{"formula": "In₅B₃As₅Sb₃", "sg": "R3m, #160", "xc": "DFT-PBEsol", "ΔH_f [eV atom⁻¹]": 0.37}
{"formula": "Zr₃TiBi₄ intermetallic", "sg": "P3m1, #156", "xc": "DFT-PBEsol", "density of states within about 0.2 eV of the Fermi energy [states/eV per atom]": 0.549, "G_Hill [GPa]": 37.64, "Hill Young's modulus E_H [GPa]": 99.01, "C11 [GPa]": 112.8, "C12 [GPa]": 70.37, "C13 [GPa]": 79.42}
{"formula": "LaMnGe (lanthanum manganese germanide)", "sg": "P4/nmm, #129", "case": "-1% uniaxial strain along [001]", "expt.": "unstrained LaMnGe (P4/nmm): ordered moment 2.41 μB (for Mn, 280 K, neutron powder diffraction)", "xc": "DFT (LDA)", "density of states within about 0.2 eV of the Fermi energy [states/eV per atom]": 1.115, "near-E_F spin polarization [%]": -48.09, "max. atomic spin moment m_s [μ_B]": 1.458, "magneto-crystalline anisotropy energy per atom (positive values indicate an easy axis) [meV per atom]": 0.181, "MCA energy density (+ easy axis, − easy plane) [MJ/m³]": 1.481, "orbital contribution to the magnetic moment of the most magnetic element [μ_B]": 0.021}
{"formula": "AuAg₂Sn₄ intermetallic", "sg": "C2/m, #12", "case": "+3% biaxial strain in the (001) plane", "xc": "PET-OMat-S (machine-learned potential)", "atomic volume [Å³ per atom]": 24.7}
{"formula": "SnS₂O₈", "sg": "C2/m, #12", "case": "at 1 GPa", "xc": "DFT-HSE06", "calculated minimum direct band gap [eV]": 4.851, "directionally averaged hole effective mass (harmonic mean) [m_0]": 4.410}
{"formula": "KNa₂YCl₆ (potassium sodium yttrium chloride)", "sg": "R3, #146", "xc": "MACE-MPA-0 (machine-learned potential)", "softest optical mode frequency at q = 0 (negative if unstable) [cm⁻¹]": 62.72}
{"formula": "Zn₂V₃MnO₈ (zinc vanadium manganese oxide)", "sg": "R3̄m, #166", "case": "+1.5% biaxial strain in the (0001) plane", "xc": "DFT-PBEsol", "ε_⊥ (normal to the (0001) plane) [%]": -1.260}
{"formula": "SiGeS₄", "sg": "P3̄m1, #164", "xc": "rVV10", "C33 [GPa]": 36.83, "C44 [GPa]": 9.66, "isotropic Poisson ratio (VRH)": 0.246}
{"formula": "Cr₃CoAl₄ intermetallic", "sg": "P4/mmm, #123", "xc": "DFT-PBEsol", "density of states within about 0.2 eV of the Fermi energy [states/eV per atom]": 0.574, "near-E_F spin polarization [%]": -13.97, "max. atomic spin moment m_s [μ_B]": 2.444}
{"formula": "TaMoFe4", "sg": "P-3m1", "xc": "MACE-MPA-0 (machine-learned potential)", "G_Hill [GPa]": 76.17, "Hill Young's modulus E_H [GPa]": 201.8, "C11 [GPa]": 289.4, "C12 [GPa]": 134.6, "C13 [GPa]": 137.5, "C33 [GPa]": 335.3}
{"formula": "Mg₂Co₂Ge (magnesium cobalt germanide)", "sg": "P4/mbm, #127", "xc": "DFT-r2SCAN", "remark": "doubtful", "atomic volume [Å³ per atom]": 14.7}
{"formula": "PbS (lead sulfide)", "sg": "Pm3̄m, #221", "case": "at 3 GPa", "xc": "vdW-DF3-opt1", "density of states within about 0.2 eV of the Fermi energy [states/eV per atom]": 0.343, "avg. Fermi velocity v_F [10⁵ m/s]": 5.204}
{"formula": "Ta₅Al intermetallic", "sg": "C2/m, #12", "xc": "DFT-r2SCAN", "avg. NN distance at the Ta site (14 neighbors) [Å]": 3.042}
{"formula": "MgErIr₄ intermetallic", "sg": "F4̄3m, #216", "xc": "MACE-MPA-0 (machine-learned potential)", "bulk modulus K [GPa]": 204}
{"formula": "SnCd₃Se₃Te", "sg": "Amm2, #38", "xc": "N12", "ΔH_f [eV atom⁻¹]": -0.33}
{"formula": "Ag2AlGaO4", "sg": "P2/m", "xc": "DFT-HSE06", "atomic volume [Å³ per atom]": 11.5}
{"formula": "La₂SrTe₂F₄", "sg": "I4/mmm, #139", "case": "+2% uniaxial strain along [001]", "xc": "DFT-PBEsol", "m_e* [m_0]": 0.43}
{"formula": "CoAg intermetallic", "sg": "R3̄m, #166", "case": "spins ferromagnetic", "xc": "DFT-HSE06", "calculated band gap [eV]": 0.00}
{"formula": "HfTiRh₆ intermetallic", "sg": "P4/mmm, #123", "case": "-1.2% biaxial strain in the (001) plane", "xc": "PET-MAD-S 1.6 (machine-learned potential)", "atomic volume [Å³ per atom]": 14.4}
{"formula": "V₅MnFe₄ intermetallic", "sg": "P4/mmm, #123", "xc": "DFT-PBEsol", "ΔH_f [eV atom⁻¹]": -0.20}
{"formula": "IrCo₂PdGa₄ intermetallic", "sg": "C2/m, #12", "case": "C2/m order", "xc": "DFT-HSE06", "magnetization M [μB per atom]": 0.37}
{"formula": "cubic FeF₃", "sg": "Pm3̄m, #221", "case": "spins parallel", "xc": "DFT-HSE06", "remark": "doubtful", "calculated band gap [eV]": 3.65}
{"formula": "ScInO₃ (scandium indium oxide)", "sg": "Pmn2₁, #31", "xc": "r2SCANh", "calculated band gap [eV]": 3.82}
{"formula": "Ti₄Se₆TeS", "sg": "P1, #1", "xc": "HSE06+D3(BJ)", "calculated band gap [eV]": 0.00}